Calculated properties

At the MACE-MPA-0+D3(BJ) (machine-learned potential) level, rhombohedral ordered Ga0.5Al1.5O3 (R32, no. 155) (R32-ordered, unlike-pair fraction 38%) shows a heat of formation of -2.96 eV/atom.
According to PBE, a sheet of WS2 has a CBM depth below vacuum of 3.87 eV.
According to PBEsol, orthorhombic ordered Ge0.5Si0.5O2 (Fmmm, no. 69) (pressurized to 4 GPa) has an average electron effective mass of 0.55 m0.
According to PBE, PrMnCo (Ima2) (remark: doubtful) has a D(E) averaged from about 0.2 eV below to about 0.2 eV above E_F of 2.304 states/eV per atom.
At the LDA level, tetragonal monostrontium ruthenate (I4/mcm, no. 140) shows a net magnetization of 0.29 Bohr magnetons per atom. Experiment gives SrRuO3 (orthorhombic distorted perovskite (GdFeO3 type), Pnma) a saturation moment per atom of 0.28 μB (high-field magnetization).
At the HSE06 level, cubic ordered GaAs0.75P0.25 (P-43m, no. 215) shows a calculated bandgap energy of 1.36 eV. In the lab, GaAs0.75P0.25 (alloy, F-43m) shows a band gap of 1.72 eV (film, photoluminescence).
At the MACE-MPA-0 (machine-learned potential) level, monoclinic Pb2MgMoO6 (C2/m, no. 12) (remark: without LO-TO splitting) shows a highest optical phonon frequency at Γ of 739 1/cm.
At the PET-MAD-S 1.6 (machine-learned potential) level, L10 TiGa (+1.2% isotropic strain within the (001) plane) shows an energy difference ΔE with respect to the unstrained lattice of 2.556 meV atom⁻¹ and a mean in-plane stress σ_∥ (positive = tensile) of 2.182 GPa.